First-principles data

* B2 CoAl (Pm-3m): r²SCAN elastic tensor component C44 163.2 GPa, Poisson's ratio from the Hill-averaged bulk and shear moduli 0.226, polycrystalline longitudinal elastic wave velocity vl 7.710 km s⁻¹, transverse sound velocity vt of the polycrystalline aggregate 4.590 km s⁻¹, elastic Debye temperature θD 675.2 K [expt.: Debye temperature 630 K (calorimetric, adiabatic low-temperature calorimetry)]
* rhombohedral InGaPAs (R3m): GGA-PBEsol (remark: without LO-TO splitting) ω_max(Γ) 315 cm-1
* rhombohedral MgZn₄S₄Se (R3m), +3% [0001] uniaxial strain: MACE-MPA-0 (machine-learned potential) V/N 21.9 Å³ per atom
* orthorhombic SbNbO₄ (Pna2₁), (001) plane strained biaxially by +1%, remaining dimensions unchanged: r²SCAN average nearest-neighbor distance 1.924 Å, distance from antimony to the closest atom in its first coordination shell 2.021 Å, longest Sb–X distance (X = first-shell neighbor) 2.634 Å
* Zr3HfO8 (P-4m2), +1% biaxial strain in the (001) plane: GGA-PBE conduction-band effective mass 0.82 m0
* hexagonal ZrTiGe₂ (P6̄m2): PET-OMAD-S (machine-learned potential) minimum optical phonon frequency ω_min at the Γ point (imaginary modes negative) 194.5 cm-1
* monoclinic MgZnO₂ (Pm), -1% (001) biaxial strain: PET-OMat-S (machine-learned potential) strain energy Es 2.136 meV/atom, average in-plane normal stress (+ tensile, − compressive) -3.485 GPa
* trigonal CdCo₂O₃ (P3m1), external pressure of 16 GPa: GGA-PBEsol cell parameter a 3.146 Å, c-axis length 7.815 Å, ρ 6.898 g/cm³, average nearest-neighbor distance 1.902 Å, average Cd-site bond length (4 nearest neighbors) 2.135 Å
* tetragonal Cd₂SeS (P4̄m2), +1.5% (001) biaxial strain: SCAN (remark: doubtful: the result may have an error that comes from the set-up or the analysis; without LO-TO splitting) ω_max(Γ) 277 cm-1
* monoclinic NbCl₂Br₂ (Cm): PBE+D3(BJ) E_form -1.27 eV atom⁻¹
* MgSiN2 (R3m), +3% biaxial strain in the (0001) plane: SCAN strain energy Es 23.59 meV/atom, average in-plane normal stress (+ tensile, − compressive) 11.12 GPa
* orthorhombic Zn₇S₆Se (Imm2), -0.5% (001) biaxial strain: LDA V/N 18.9 Å³ per atom
* orthorhombic TiGeSi (F222): LDA D(E) averaged from about 0.2 eV below to about 0.2 eV above EF 0.363 states/eV per atom
* rhombohedral Ga₅PAs₄ (R3m), (0001) plane strained biaxially by +1.5%, remaining dimensions unchanged: GGA-PBEsol conduction-band effective mass 0.03 m0
* GaSe, sheet, biaxially strained in plane by +1%: GGA-PBEsol (remark: without LO-TO splitting) ω_max(Γ) 308 cm-1
* orthorhombic TiSiO₄ (Ima2): GGA-PBEsol conduction-band effective mass 4.83 m0